HgSbO3 in #162 / HSE06 / formation enthalpy: -1.08 eV/atom
Ba2YCu3O7 in Pmmm / r²SCAN / formation enthalpy: -2.06 eV/atom [measured: formation enthalpy -2660 kJ/mol, or -2.12 eV/atom (solution calorimetry)]